Crystal & Symmetry & Case & Theory & Remark & Result & measured \\
\hline
In3GaAs3P & R3m & - & HSE06 & doubtful: it includes the strain energy of another functional's geometry & formation energy -0.34 eV/atom & - \\
WFe3 & Pm-3m & - & HSE06 & doubtful: the cell isn't fully relaxed; without LO-TO splitting & highest zone-center phonon frequency 325 cm-1 & - \\
cubic Cs2OsZnC6N6 & Fm-3m & - & MACE-MPA-0 (machine-learned potential) & - & lowest optical phonon at the zone centre (negative if imaginary) 21.52 cm⁻¹ & - \\
cubic Hf3Sb & Pm-3n & on the lattice of Ti3Sb & PBEsol & - & lowest optical phonon at the zone centre (negative if imaginary) 102.8 cm⁻¹ & - \\
trigonal Pb2NH & P-3m1 & - & PET-MAD-S 1.6 (machine-learned potential) & without LO-TO splitting & highest zone-center phonon frequency 542 cm-1 & - \\
tetragonal AgInSn2 & P4/mmm & - & PET-OMat-S (machine-learned potential) & - & lowest optical phonon at the zone centre (negative if imaginary) 42.20 cm⁻¹ & - \\
tetragonal TaZnAg & P4/nmm & - & r2SCAN & - & volume 16.4 Å³/atom & - \\
tetragonal SmIr2Sn2 & I4/mmm & - & MACE-MPA-0 (machine-learned potential) & - & bulk modulus 121 GPa & - \\
MgZrN2 & R-3m & +1% biaxial strain in the (0001) plane & PBEsol & - & volume 11.5 Å³/atom & - \\
Mn2GaB6 & R-3m & - & HSE06 & - & calculated band gap 0.00 eV & - \\
Cr3Si-type Mo3Al & - & - & PET-OMat-S (machine-learned potential) & - & formation energy -0.21 eV/atom & - \\
monoclinic Mg2Sn2Se3Te & Cm & -2% biaxial strain in the (100) plane & r2SCAN & doubtful & static dielectric constant 87.4 & - \\
hexagonal TaRu2 & P6_3/mmc & - & r2SCAN & - & density of states within about 0.2 eV of the Fermi level 0.873 states/eV per atom & - \\
chalcopyrite CdGeP2 & I-42d & - & B1WC & - & calculated smallest direct gap 1.665 eV & band gap = 1.8 eV (0 K) \\
AgLaSn & I4/mmm & - & HSE06 & doubtful: it includes the strain energy of another functional's geometry & formation energy -0.57 eV/atom & - \\
tetragonal Lu10CuAu & I4/mmm & - & LDA (VWN) & - & calculated band gap 0.00 eV & - \\
tetragonal Ba2CaScSb2 & P-4m2 & - & HSE06 & - & lowest optical phonon at the zone centre (negative if imaginary) 45.79 cm⁻¹ & - \\
Fe3Al2Si & P-3m1 & - & r2SCAN+SOC & - & density of states within about 0.2 eV of the Fermi level 0.758 states/eV per atom; largest spin moment on one atom 0.620 μB; largest orbital moment on one atom, in size 0.027 μB & - \\
tetragonal In2GaP3 & I-4m2 & -0.75% biaxial strain in the (001) plane & PBEsol & without LO-TO splitting & highest zone-center phonon frequency 346 cm-1 & - \\
L12 TiPd3 & Pm-3m & +1% biaxial strain in the (001) plane & r2SCAN & - & calculated band gap 0.00 eV & - \\
monoclinic Cu2ZnGeTe3S & Cm & - & r2SCAN & - & volume 24.8 Å³/atom & - \\
LiVSe3 & Cm & - & r2SCAN+D3(BJ)-ATM & - & mean electron effective mass 1.49 m_e & - \\
monoclinic Ca2TaNbO7 & Cm & - & r2SCAN & doubtful & mean electron effective mass 2.87 m_e & - \\
TiSe2 & Fd-3m & on the lattice of TiS2 & MS0 & - & calculated band gap 0.00 eV & unstrained TiSe2 (P-3m1): band gap = 0.07 eV \\